DFT results

Formula	Space group	System	Functional	Result	experiment
PtS	P42/mmc	+0.75% biaxial strain in the (001) plane	PBEsol	V/N 18.5 Å³ per atom	unstrained PtS (P42/mmc): volume 18.36 Å³/atom (diffraction)
SnHf2GeO8	Immm	-1.6% biaxial strain parallel to (001)	r²SCAN+rVV10	V/N 11.2 Å³ per atom	-
Co2Cu3Al5	P4/mmm	-	PBE	heat of formation -0.35 eV per atom	-
Mo3W2Ta2	C2/m	-0.8% biaxial strain parallel to (001)	PET-OMat-S (machine-learned potential)	V/N 16.4 Å³ per atom	-
Hg2ClI	I4mm	+2% uniaxial strain along [110]	rev-vdW-DF2	softest optical mode frequency at q = 0 (negative if unstable) 30.51 1/cm	-
Sc2PbSnO6	P4/mmm	-	SevenNet-0 (machine-learned potential)	heat of formation -1.95 eV per atom	-
NbTaAl2O8	Pnc2	+0.75% biaxial strain parallel to (100)	r²SCAN	a-axis lattice constant 4.730 Å; b 4.510 Å; unit-cell edge length c 11.38 Å; ρ 6.236 g/cm³; mean distance to the closest neighbouring atom 1.886 Å; shortest Al–neighbor distance in the first coordination shell 1.874 Å	-
SiGe	I-4m2	ε_[110] = +2%, uniaxial	HSE06@PBE	theoretical Eg (direct) 0.999 eV	-